Calculated properties

ZrPtPdIn (F-43m) / PBEsol / density of states within about 0.4 eV of the Fermi level 0.569 states/eV per atom
PbMn₂Cl₆(11-20) surface (P-31m), 12.9 Å thick film / PBEsol / ionization energy 5.78 eV
UPb₂ (Cmmm) / r2SCAN / net moment 0.98 μB/atom
Ca₄Ga₂Al(0001) surface (R-3m), 16.7 Å thick film / PBEsol / surface energy 0.47 J/m2
RbK₂LaI₆ (R3), V(K)⁰ center (site 2 of 2), 30-atom supercell, elemental reference states / SCAN+rVV10 (remark: doubtful: it includes the strain energy of another functional's geometry) / defect formation energy 4.74 eV
KAuSe(010) surface (Cmcm), 16.3 Å thick film / HSEsol / computed smallest direct gap 2.756 eV
L10 VRh, Mo(V) center, 1 out of 16 / HISS / density of states within about 0.4 eV of the Fermi level 0.600 states/eV per atom
TaPd3 (P21/m), Cu substituting for Pd (site 4 of 4), 1 in 24 / r2SCAN / density of states within about 0.4 eV of the Fermi level 0.416 states/eV per atom
MgSn₄Se₅ (C2/m), I(Se) center (site 2 of 3), 1 out of 15 / r2SCAN-L / density of states within about 0.4 eV of the Fermi level 0.154 states/eV per atom
Rb₂K₂Mg₄BiSb₃ (I4mm) / PBEsol / volume 32.8 Å³/atom
Ru₂PtAl₃(100) surface (Cmmm), 8.4 Å thick film / optPBE-vdW / work function 4.99 eV
Hf₆CrSnPb (P-6) / OFR2 / energy of formation -0.17 eV/atom
RbCo₂Se₂ (I4/mmm) / HSE06 / density of states within about 0.4 eV of the Fermi level 0.151 states/eV per atom / spin polarisation near the Fermi level -99.95 % / largest spin moment on one atom 2.358 μB; vs lab value: ordered moment = 0.59 μB (single crystal, for Co, SQUID-VSM magnetisation)
BaCaZnBi₂(100) surface (Cmc2₁), 7.1 Å thick film / PBEsol / ionization energy 3.55 eV
Fe2Pd3Au (P4/mmm) / r2SCAN / net moment 1.22 μB/atom
HfAg₃ (P4/nmm) / r2SCAN / density of states within about 0.2 eV of the Fermi level 0.341 states/eV per atom